crystal & symmetry & system & method & remark & result & experimental value \\
\hline
TaIr & Pmma & Au substituting for Ir (site 1 of 2), 1 in 12 & PET-OMat-S (machine-learned potential) & - & substitution energy 1.23 eV & - \\
CaPtGa2 & Cmcm & (001) slab, 10.4 Å film & HSE06 & - & E_vac − EF 4.04 eV & - \\
Sc4Pt2AuAg & R-3m & (11-20) slab, 7.0 Å film & r²SCAN+SOC & - & E_vac − EF 3.62 eV & - \\
ZrS2I2 & P-1 & - & LDA & - & theoretical widest gap in the density of states around EF 1.071 eV; theoretical highest occupied to lowest unoccupied eigenvalue gap 1.071 eV & - \\
Ir2CuO6 & P4_2/mnm & - & SevenNet-l3i5 (machine-learned potential) & - & formation energy per atom -0.68 eV atom⁻¹ & - \\
BiAsSe3 & R3m & 2D slab, 2 layers & HSE06 & - & theoretical electronic band gap 0.95 eV & - \\
LaIrO4 & P2_1/c & - & r²SCAN & - & average volume per atom 13.2 Å3/atom & - \\
CrIr2Rh & I-4m2 & - & r²SCAN & - & magnetic moment 0.45 μ_B/atom & - \\
Y2InSn2 & P4/mbm & (100) slab, 7.7 Å film & LDA & - & E_vac − EF 3.72 eV & - \\
K2MgH3F & Immm & - & PET-MAD-S 1.6 (machine-learned potential) & - & formation energy per atom -1.11 eV atom⁻¹ & - \\
TaCo6Al5 & Cmmm & neutral vacant aluminum site (site 3 of 3), 36-atom cell & GAM & - & electronic density of states near the Fermi level (within about 0.4 eV) 0.583 states/eV per atom; spin polarization around the Fermi energy 15.25 %; total spin moment per cell 3.5 μB; largest atomic spin magnetic moment 0.537 μB & - \\
NbMo17C9 & Cm & - & r²SCAN+rVV10 & - & electronic density of states near the Fermi level (within about 0.4 eV) 0.595 states/eV per atom & - \\
Cd3SnS2Se2 & Pmm2 & - & OFR2 & - & electronic density of states near the Fermi level (within about 0.4 eV) 0.124 states/eV per atom & - \\
Ni5Si & Cmmm & - & PBEsol+DMFT & - & maximum long-time d-shell magnetic moment in the paramagnetic phase 0.153 μB; largest instantaneous d-shell moment m_inst 1.015 μB; mass enhancement m*/m 1.654 & - \\
beta-magnesium orthosilicate & - & iron-on-magnesium substitution (site 2 of 3), 1 in 16 & PBEsol+SOC & - & total spin moment per cell 3.996 μB; largest atomic spin magnetic moment 3.535 μB; largest orbital moment magnitude on any atom 0.087 μB & - \\
Sc2PdCu & Fm-3m & neutral Sc vacancy, 32-atom cell & r²SCAN & - & average outward relaxation of the first-neighbor shell around the defect 0.158 angstrom; largest displacement of a host atom 0.162 angstrom & - \\
YNi3Si3 & I4/mmm & neutral vacant nickel site (5-fold site), 28-atom cell, from the pure elements & r²SCAN & - & formation enthalpy 2.22 eV & - \\
Sc3PtGa2Al3 & P-62m & neutral scandium antisite on the gallium site, 27-atom cell & GGA-PBEsol & doubtful: the average over energy may be far from the value at the Fermi level itself, and can even change the other way & electronic density of states near the Fermi level (within about 0.4 eV) 0.495 states/eV per atom & - \\
Mo3Pd2N & P4_132 & - & r²SCAN+D3(BJ) & - & formation energy per atom -0.27 eV atom⁻¹ & - \\
Al5PSb4 & Imm2 & neutral Al vacancy (next to 2 P and 2 Sb), 70-atom cell, from the pure elements & r²SCAN & - & formation enthalpy 3.13 eV & - \\
LiScC2O6 & R-3 & germanium-on-carbon substitution, 1 in 8 & HSE06 & - & unit-cell parameter a 4.803 angstrom; c-axis lattice parameter 15.48 angstrom; avg. dopant–NN distance (3 neighbors) 1.681 angstrom; change in average atomic volume 3.371 % & - \\
rhombohedral lanthanum aluminate & R-3c & phosphorus-on-aluminum substitution, 7.14% P & r²SCAN & - & theoretical widest gap in the density of states around EF 4.194 eV; theoretical highest occupied to lowest unoccupied eigenvalue gap 0.000 eV & undoped LaAlO3 (R-3c): band gap 5.6 eV (single crystal, optical measurement) \\
CoNi4 & R-3m & (10-11) slab, 4.2 Å film & GGA-PBEsol & - & surface formation energy 2.74 J/m^2 & - \\
TiNi9Si2 & P4/mmm & neutral vacant titanium site, 48-atom cell & LDA & - & electronic density of states near the Fermi level (within about 0.4 eV) 0.831 states/eV per atom & - \\